DFT results

- MgZnPb₂Br₈ (space group #12), [010] axis strained uniaxially by -3%: r2SCAN+D3(BJ) energy relative to the unstrained cell 3.461 meV/atom, uniaxial stress, positive in tension -1.246 GPa
- CaAg₂SiS₃Se (space group #1): r2SCAN density 4.300 g/cm³, mean distance to the nearest neighbour 2.336 Å, lattice constant a 6.070 Å, lattice constant b 6.074 Å, lattice constant c 6.115 Å, mean distance from the Ca site to its 8 nearest neighbours 3.163 Å
- NiSn₂ (space group #58): WC density of states within about 0.2 eV of the Fermi level 0.428 states/eV per atom
- TiCu (space group #47), same cell size and shape as TiIr: r2SCAN magnetic moment 0.6 μB per atom
- Ag₃SbTe₄ (space group #121): PBEsol (remark: without LO-TO splitting) highest zone-center phonon 165 cm⁻¹
- hcp Lu, under biaxial strain of +3% in the (112̄0) plane: rev-vdW-DF2 volume 29 Å³ per atom; vs observed: unstrained Lu (P63/mmc): volume = 29.50 Å³/atom (diffraction)
- CdZnSSe (space group #160): r2SCAN (remark: without LO-TO splitting) highest zone-center phonon 331 cm⁻¹
- TlIn4IBr4 (space group Imm2): r2SCAN (remark: doubtful) electron effective mass 0.29 electron masses
- SnCdSe₂ (space group #186): vdW-DF2 theoretical smallest direct gap 0.747 eV
- Ca₂In₄S₅O₃ (space group #8): PBEsol electron effective mass 0.25 electron masses
- MoSi2-type Au₂Al, under biaxial strain of +1% in the (001) plane: HSE12 theoretical band gap 0.0 eV; vs observed: unstrained Au2Al (phase not stated): band gap = 0 eV (metallic, no gap)
- ZrNiCu (space group #107): MACE-MPA-0 (machine-learned potential) (remark: without LO-TO splitting) highest zone-center phonon 202 cm⁻¹
- GaAl₂N₃ (space group #119), uniaxial ε_[100] = +2.4%, ε⊥ = 0: r2SCAN energy relative to the unstrained cell 7.528 meV/atom, uniaxial stress, positive in tension 9.453 GPa
- CdScSe₂ (space group #123): HSE06 (remark: doubtful: it includes the strain energy of another functional's geometry) formation energy -1.1 eV per atom
- HfNbSi2CGe3 (space group Cm): r2SCAN density 6.828 g/cm³, mean distance to the nearest neighbour 2.254 Å, lattice constant a 13.41 Å, lattice constant b 3.477 Å, lattice constant c 6.399 Å, β of the conventional cell 114.7 °
- Rb2PtSe2 (space group Immm), +2.4% biaxial strain in the (100) plane: r2SCAN volume 31 Å³ per atom
- calcite-type GaBO₃: r2SCAN density 4.956 g/cm³, mean distance to the nearest neighbour 1.502 Å, lattice constant a 4.582 Å, lattice constant c 14.21 Å, mean distance from Ga to its 6 nearest neighbours 1.996 Å; vs observed: a = 4.571, c = 14.192 Å (single crystal, 293 K, single-crystal X-ray diffraction)
- Ba₈Sb₃P (space group #38): LDA (remark: doubtful: it includes the strain energy of another functional's geometry) energy of mixing from Ba2Sb and Ba2P in the I4/mmm structure 15.52 meV/atom
- In2AlGaTe4 (space group I-42m): PET-MAD-S 1.6 (machine-learned potential) volume 31 Å³ per atom
- MgGa₂HfO₆ (space group #146): HSE06 theoretical band gap 5.4 eV
- Al₂PbBr₆ (space group #146), same cell size and shape as Ga₂PbBr₆: r2SCAN+D3(BJ) lowest optical phonon at the zone centre (negative if imaginary) 27.96 cm⁻¹
- NiAs-type NbS (space group P63/mmc): HISS lowest optical phonon at the zone centre (negative if imaginary) 160.5 cm⁻¹
- La₅Te (space group #123), same cell size and shape as Y₅Te: LAK density of states within about 0.2 eV of the Fermi level 1.059 states/eV per atom
- SrCaAu₂Ga₂ (space group #164): PBEsol volume 22 Å³ per atom
- Y2SH4 (space group R-3m): LDA volume 11 Å³ per atom
- SrAgP (space group P63/mmc), on the lattice of BaAgP: optB88-vdW theoretical band gap 0.0 eV
- Rb2CdZnAs2 (space group P-6m2): BEEF-vdW bulk modulus 24 GPa
- PbCrF₆ (space group #148): LDA+U+SOC magnetic moment 0.2 μB per atom
- MoPd₄ (space group #87): LDA (VWN) density of states within about 0.2 eV of the Fermi level 0.834 states/eV per atom
- HfZrO₄ (space group #7), under biaxial strain of +0.5% in the (001) plane: r2SCAN longest distance from Zr to its first shell of neighbours 2.270 Å, strain normal to the (001) plane -0.340 %
- Ga₆AlAsSb₆ (space group #44): HSE06 formation energy -0.3 eV per atom
- K₂NiBr₅ (space group #107): HSE06 theoretical band gap 0.9 eV